DFT results

Formula & Space group & Case & measured & Method & Remark & Result \\
\hline
Si7C & C2/m, no. 12 & (001)-plane biaxial strain: +1.5% & - & r2SCAN meta-GGA & - & lattice constant a 24.38 Å; lattice constant b 3.701 Å; lattice constant c 6.322 Å; density 2.439 g/cm³; mean distance to the nearest neighbour 2.157 Å; shortest distance from C to its first shell of neighbours 1.969 Å \\
NbSnTe4 (niobium tin telluride) & P3m1, no. 156 & - & - & rVV10 & - & lattice constant a 3.959 Å; lattice constant c 13.80 Å; density 6.400 g/cm³; mean distance to the nearest neighbour 2.928 Å; shortest distance from Te to its first shell of neighbours 2.880 Å; longest distance from Te to its first shell of neighbours 2.980 Å \\
AlB2-type HfB2 & P6/mmm & - & - & optB88-vdW & - & density of states within about 0.2 eV of the Fermi level 0.102 states/eV per atom \\
calcium titanium trioxide & P4mm, no. 99 & - & CaTiO3 (Pnma): electronic permittivity = 6 (square of refractive index); CaTiO3 (orthorhombic, Pnma): refractive index = 2.33 (at 589 nm); CaTiO3 (perovskite, Pnma): size of the birefringence = 0.017 (at 589 nm) & DFT (PBEsol) & - & lowest optical phonon at the zone centre (negative if imaginary) 135.0 cm⁻¹; mean electronic relative permittivity 5.541; long-wavelength refractive index (mean over directions) 2.354; birefringence (extraordinary less ordinary index) -0.129 \\
Na2MgVF8 (sodium magnesium vanadium fluoride) & I-4, no. 82 & - & - & r2SCAN meta-GGA & - & net moment 0.08 μB/atom \\
Sc4CN3 & Pm-3m, no. 221 & - & - & PET-OMat-S (machine-learned potential) & - & longitudinal speed of sound in a polycrystal 8.981 km/s; transverse speed of sound in a polycrystal 5.253 km/s; elastic Debye temperature 760.8 K \\
Co2Pt3Al5 & Cmmm & - & - & r2SCAN meta-GGA & doubtful: it includes the strain energy of another functional's geometry & energy of formation -0.81 eV/atom \\
tetragonal monostrontium ruthenate & I4/mcm, no. 140 & (001)-plane biaxial strain: +2.4% & unstrained SrRuO3 (Pnma): band gap = 0 eV (a metal, no gap) & DFT (PBEsol) & - & calculated band gap 0.00 eV \\
LiTlCr4O9 & C2/m & - & - & PBE+U & - & lattice constant a 17.45 Å; lattice constant b 3.875 Å; lattice constant c 11.99 Å; β of the conventional cell 105.2 ° \\
ordered Ta0.5Nb0.5Ru & P4/mmm, no. 123 & (001)-plane biaxial strain: -3.6% & - & AM05 & doubtful & density of states within about 0.2 eV of the Fermi level 0.781 states/eV per atom; energy relative to the unstrained cell 40.88 meV/atom \\
Hf3VSe8 (hafnium vanadium selenide) & - & two-dimensional crystal & - & r2SCAN meta-GGA & doubtful & density of states within about 0.2 eV of the Fermi level 0.519 states/eV per atom \\
Ti3NbSi2Ge2 & Pmmm, no. 47 & +1% uniaxial deformation along [001] & - & r2SCAN meta-GGA & - & volume 15.6 Å³/atom \\
Sn4SiGe3 & P3m1 & -1.5% biaxial strain in the (0001) plane & - & DFT (PBEsol) & - & calculated band gap 0.00 eV \\
Ag2FeMn3O8 (silver iron manganese oxide) & Pmc2_1, no. 26 & - & - & PBE+U & - & volume 10.9 Å³/atom \\
Li6CSe & P-6m2 & - & - & AM05 & - & calculated band gap 0.00 eV \\
WRh intermetallic & P-6m2, no. 187 & - & - & DFT (PBEsol) & without LO-TO splitting & top optical phonon 184 cm-1 \\
ordered AlSe0.75S0.25 & Cm, no. 8 & using the Ga4Se3S cell parameters & - & r²SCAN+rVV10 & - & calculated band gap 1.35 eV \\
Au2AgIn intermetallic & Pmm2, no. 25 & - & - & DFT (PBEsol) & - & lattice constant a 3.272 Å; lattice constant b 4.609 Å; lattice constant c 4.758 Å; density 14.27 g/cm³; mean distance to the nearest neighbour 2.875 Å \\
LaScAl2O6 & R32 & - & - & HSE06 hybrid DFT & - & calculated smallest direct gap 5.702 eV \\
MnHfSi (manganese hafnium silicide) & P6_3/mmc, no. 194 & - & - & MACE-MPA-0 (machine-learned potential) & without LO-TO splitting & top optical phonon 371 cm-1 \\
B20 ruthenium monosilicide & - & under 3 GPa pressure & - & DFT (PBEsol) & without LO-TO splitting & top optical phonon 456 cm-1 \\
TaMo5 intermetallic & P2/m, no. 10 & -1.5% uniaxial deformation along [010] & - & DFT-LDA & - & density of states within about 0.2 eV of the Fermi level 0.512 states/eV per atom; energy relative to the unstrained cell 3.265 meV/atom; uniaxial stress, positive in tension -4.481 GPa \\
In4ScAlN6 (indium scandium aluminum nitride) & P3m1, no. 156 & under 10 GPa pressure & - & DFT (PBEsol) & - & lattice constant a 3.387 Å; lattice constant c 16.39 Å; density 6.274 g/cm³; mean distance to the nearest neighbour 2.031 Å; shortest distance from In to its first shell of neighbours 2.088 Å; longest distance from In to its first shell of neighbours 2.144 Å \\
ordered Ta0.5Nb0.5N & P321, no. 150 & +0.75% uniaxial deformation along [1-100] & - & DFT (PBEsol) & - & lattice constant a 5.212 Å; lattice constant c 5.782 Å; density 11.11 g/cm³; mean distance to the nearest neighbour 2.076 Å; shortest distance from Nb to its first shell of neighbours 2.040 Å; longest distance from Nb to its first shell of neighbours 2.164 Å \\